formula, space group, case, functional, remark, result, expt.
ilmenite-type manganese metastannate, -, (0001)-plane biaxial strain: -1.5%, PBEsol, -, lattice strain Δd/d_0 of the (0001) planes 1.694 %, -
orthorhombic copper cobalt tin sulfide, "Fmm2, No. 42", +1% [010] uniaxial strain, PET-OMat-S (machine-learned potential), -, volume 19.8 Å³ per atom, unstrained Cu2CoSnS4 (I-42m): volume 19.63 Å³/atom (diffraction)
orthorhombic chromium niobate, "Cmmm, No. 65", -, PBEsol, -, magnetic moment per atom 0.50 Bohr magnetons per atom, -
Pd2NiSi6, P-3m1, -, PET-OMat-S (machine-learned potential), doubtful: it relaxed to a cell whose proportions differ from the given one's by over 8%, minimum optical phonon frequency ω_min at the Γ point (imaginary modes negative) 41.63 cm-1, -
Ta3SbO10, Pm, -, PBE, -, volume 14.1 Å³ per atom, -
cubic BiAlSr₂O₆, "Fm-3m, No. 225", P = 3 GPa, PBEsol, doubtful, m_h* (harmonic average over directions) 0.916 mₑ, -
rhombohedral Mn₂PI, "R-3m, No. 166", -, PBEsol, not the ground state, density 6.413 g/cm3; average nearest-neighbor distance 2.464 Å; lattice constant a 3.691 Å; lattice constant c 17.63 Å; mean distance between the iodine site and the 6 closest atoms 3.001 Å, -
trigonal HgCd₅S₆, "P3m1, No. 156", -, RPBE, -, calculated E_g^dir 1.110 eV, -
lanarkite-type dilead molybdate, -, -2% [010] uniaxial strain, r²SCAN, -, m_h* (harmonic average over directions) 1.813 mₑ; energy relative to the unstrained structure 1.635 meV/atom; uniaxial stress σ (positive in tension) -1.349 GPa, -
tetragonal Nb₂HfBa₃O₉, "P4/mmm, No. 123", P = 3 GPa, PBE, -, electronic density of states near the Fermi level (within about 0.4 eV) 0.168 states/eV per atom, -
cubic ordered Al₀.₇₅Ga₀.₂₅N, "Pm-3m, No. 221", P = 6 GPa, GW (G0W0@PBE), -, calculated E_g^dir 3.732 eV, "Al0.75Ga0.25N (alloy, wurtzite, P63mc): band gap 5.25 eV (film, 300 K, deep-UV photoluminescence)"
antiperovskite Sc3AlC, Pm-3m, -, PBE, -, volume 18.3 Å³ per atom, -
3C-silicon carbide, "F-43m, No. 216", "-3% biaxial strain in (001), no Poisson relaxation", MACE-MPA-0+D3(BJ) (machine-learned potential), -, minimum optical phonon frequency ω_min at the Γ point (imaginary modes negative) 814.7 cm-1, -
tetragonal PbHf₂SiO₈, "I-4m2, No. 119", -, revPBE, doubtful, m_h* (harmonic average over directions) 3.889 mₑ, -
Cs2TaNbO6, Fm-3m, -, PBE, -, polycrystalline Poisson's ratio ν (Hill average) 0.225; longitudinal wave velocity of the polycrystalline aggregate 6.588 km/s; aggregate shear-wave velocity V_S 3.925 km/s; Debye temperature from elastic constants 533.9 K, -
orthorhombic Ni₃Pd, "Pmmm, No. 47", -, SevenNet-0 (machine-learned potential), -, compression modulus 203 GPa, -